Calculations on ScMoO3(PO4) in R3 with r2SCAN+U yield an energy of formation of -2.67 eV per atom.
Calculations on Cr4B6O15 in P2_1 with r2SCAN+U yield a density of 3.21 g/cm³ and an energy above competing phases of 36 meV/atom.
Calculations on MnSiB in Cmcm with DFT (PBE) yield a volume of 9.6 Å³ per atom.
With r2SCAN meta-GGA, we obtain for K2WTcO6 in P-6m2 a net moment of 0.00 μB per atom.
With r2SCAN+U, we obtain for pyrochlore-type NiF3 a largest atomic moment of 1.11 μB, a size of the spin polarisation at Fermi level of 100 % and a lead of parallel spins over the best other order of 5 meV per magnetic atom.
With r2SCAN meta-GGA, we obtain for Rb3Au3Sb2 in R-3m a volume of 33.8 Å³ per atom. In experiments on it, the volume is 32.49 Å³/atom (diffraction).
With r2SCAN meta-GGA, we obtain for Na2FeSiS4 in I-4 a volume of 22.3 Å³ per atom.
With r2SCAN meta-GGA, we obtain for PdBr2 in C2/m a volume of 29.3 Å³ per atom. In the lab, PdBr2 (C2/c) shows a volume of 27.39 Å³/atom (diffraction).
Calculations on LiAg3TiSe4 in P-43m with r2SCAN+rVV10 yield a volume of 24.9 Å³ per atom.
With DFT (PBE), we obtain for HgF3 in Pm-3m a volume of 20.0 Å³ per atom.
With r2SCAN+rVV10, we obtain for KNaAl2S4 in P2_1 a volume of 22.9 Å³ per atom.
Calculations on BaMn4SiSb2 in P4/mmm with r2SCAN meta-GGA yield an energy of formation of -0.50 eV per atom.
With DD-r2SCANH with spin-orbit coupling, we obtain for TlNbO3 in Ima2 a computed band gap of 1.90 eV.
Calculations on delafossite CuFeO2 in R-3m with r2SCAN+U yield a density of 5.50 g/cm³ and an energy above competing phases of 9 meV/atom. Measurements on it find a density of 5.52 g/cm³ (delafossite, synthetic).
Calculations on LiCu(CN)2 in P31m with r2SCAN meta-GGA yield a density of 2.72 g/cm³, an energy above competing phases of 283 meV/atom and a cohesive energy of 5.08 eV/atom.
With DFT (PBE), we obtain for CsGaCl4 in I4_1/amd a volume of 42.0 Å³ per atom. When CsGaCl4 (Pnma) is measured, the volume is 31.91 Å³/atom (diffraction).